Simulation summary

NiRe2O8 (nickel rhenium oxide) in P-3m1 / LDA+U / magnetization M 0.2 μB per atom
RhAu intermetallic in Fddd / DFT-PBEsol / magnetization M 0.4 μB per atom
Mn4Pt3Ni intermetallic in P4/mmm / DFT-PBEsol / magnetization M 2.2 μB per atom
MnInAl2 in I4/mmm / WC / magnetization M 0.5 μB per atom
TiVCo2Sb2 (titanium vanadium cobalt antimonide) in P-4m2 / DFT-PBEsol / magnetization M 0.2 μB per atom
CrSb2 in I4/mcm / DFT-PBEsol / magnetization M 0.6 μB per atom; vs experimental value: saturation moment per atom = 0.4 μB (saturation moment)
La2Co2NiPtAs4 in C222 / DFT-PBEsol / magnetization M 0.2 μB per atom
HfVI6 (hafnium vanadium iodide) in P-31m / HSE06+D3(BJ) (remark: not the ground state) / magnetization M 0.4 μB per atom
Ca2ZrMnO6 (calcium zirconium manganese oxide) in Fm-3m, in the Sr2ZrMnO6 lattice / DD-PBE0 / magnetization M 0.3 μB per atom
MnGa in Cmcm / r2SCAN+rVV10 / magnetization M 1.7 μB per atom
MoNbAl6 intermetallic in C2/m / PBEsol+SOC / magnetization M 0.1 μB per atom
Sr4MnPdO6 (strontium manganese palladium oxide) in C2/m / GAM / magnetization M 0.4 μB per atom
YMoO3 (yttrium molybdenum oxide) in Pnma, under uniaxial strain of +2.4% in the [001] direction / DFT (r2SCAN) (remark: not the ground state) / magnetization M 0.6 μB per atom
Ni3Zn in Pm-3m, on the lattice of Ni3Al / DFT (r2SCAN) / magnetization M 0.4 μB per atom
NiRu3Co4 in C222 / DFT (LDA) / magnetization M 0.4 μB per atom
NiSbO2 in C2221, +3% [100] uniaxial strain, lateral dimensions fixed / DFT (r2SCAN) / magnetization M 0.3 μB per atom
Pt10CuNi intermetallic in Imm2 / DFT-PBEsol / magnetization M 0.2 μB per atom
VZnBr4 in C2/m, on the lattice of VCdBr4 / rVV10 / magnetization M 0.5 μB per atom
NiZrO3 (nickel zirconium oxide) in R-3 / PBEsol+SOC / magnetization M 0.4 μB per atom
Mn2Fe3 intermetallic in Fmmm / hybrid DFT (HSE06) (remark: doubtful: it relaxed to a cell whose proportions differ from the given one's by over 8%) / magnetization M 3.5 μB per atom
Cs2VI3F in Immm, +3% [010] uniaxial strain, lateral dimensions fixed / DFT (LDA) / magnetization M 0.4 μB per atom
Ba2RuTlO6 (barium ruthenium thallium oxide) in Fm-3m / WC (remark: not the ground state) / magnetization M 0.3 μB per atom
FeCN2 in R-3m / AM05 / magnetization M 0.0 μB per atom
ScCo3C (scandium cobalt carbide) in Pm-3m, in the ScRh3C lattice / GAM / magnetization M 0.8 μB per atom
BaVF6 (barium vanadium fluoride) in R-3m / r2SCAN-L / magnetization M 0.1 μB per atom
MnCo4Ga3 intermetallic in R-3m, biaxially strained by -3.6% in the (0001) plane, cell otherwise fixed / DFT (LDA) / magnetization M 0.5 μB per atom
Sr4BiMoH4 (strontium bismuth molybdenum hydride) in Cmmm / optB88-vdW / magnetization M 0.5 μB per atom
alpha-BiFeO3, -1% (0001) biaxial strain / LDA+U / magnetization M 0.0 μB per atom; vs experimental value: BiFeO3 (perovskite): saturation moment per atom = 0.01 μB (in a saturating field, 5 K, weak ferromagnetism of canted antiferromagnet, epitaxial film, SQUID magnetometry)
V3Ag in Pm-3n / AM05 / magnetization M 0.2 μB per atom
TaVCr4Ga2 intermetallic in I4/mmm / DFT-PBEsol (remark: doubtful) / magnetization M 0.5 μB per atom
MnIn2S2Se2 in P1, in the MnGa2S2Se2 lattice / DFT (r2SCAN) / magnetization M 0.7 μB per atom
Ta3Cr intermetallic in P4/mmm, in the Ta3W lattice / LDA (VWN) / magnetization M 0.0 μB per atom